formula, space group, system, expt., theory, remark, result
AlIn2PAs2, Cm, "neutral P vacancy defect, 36-atom cell", -, DFT-PBE, -, "avg. 1NN radial relaxation around the defect (+ outward, − inward) -0.190 Å; maximum host-atom displacement Δr_max 0.649 Å"
Cu3Au-type Au3Pd, -, "neutral Au self-interstitial, 32-atom cell", -, DFT-PBE, -, maximum host-atom displacement Δr_max 0.499 Å
In2CO, R3m, -, -, MACE-MPA-0 (machine-learned potential), -, formation enthalpy -0.15 eV atom⁻¹
AlIn2P3, P3m1, "neutral F in an interstitial position, 24-atom cell, from the pure elements", -, LAK, doubtful: it includes the strain energy of another functional's geometry, defect formation energy -2.51 eV
Al6Co(1 1 0), Immm, 11.3 Å film, -, DFT (LDA), -, workfunction 4.18 eV
Al2SbAs, P-4m2, "Te atom occupying an As lattice site, 1 in 8", -, MS2, doubtful, total magnetic moment per cell 0.003 μ_B; highest spin magnetic moment among all atomic sites 0.000 μ_B
γ-Si3N4, Fd-3m, "Ce substituting for Si (4-fold site), 16.7% Ce", "undoped Si3N4 (γ, spinel, Fd-3m): band gap = 5.05 eV", DFT-HSE06, -, theoretical largest energy gap near the Fermi level 3.025 eV; theoretical E_LUMO − E_HOMO 3.025 eV
Sc2GaN3, P3m1, "neutral antisite Ga on the Sc sublattice (site 2 of 4), 36-atom cell, from the pure elements", -, DFT-PBE, -, defect formation energy 2.72 eV
SnGe(1 0 0), Fmmm, 8.2 Å film, -, r2SCAN+SOC, -, workfunction 4.28 eV
Ge2SeTe, Pmc21, "sheet, 1 layer", -, r2SCAN+rVV10, doubtful, electron affinity (EA) 3.40 eV
CoC2N2S2, C2/m, -, "band gap = 3.2 eV (powder, diffuse reflectance), ordered moment = 3.02 μB (for Co, 1.5 K, neutron powder diffraction)", DFT-HSE06, -, theoretical largest energy gap near the Fermi level 1.751 eV; theoretical E_LUMO − E_HOMO 1.751 eV; highest spin magnetic moment among all atomic sites 0.909 μ_B
CdMg3, Pm-3m, -, "CdMg3 (D019, P63/mmc): formation enthalpy = -22 kJ/mol", DFT-PBE, doubtful: it includes the strain energy of another functional's geometry, formation enthalpy -0.04 eV atom⁻¹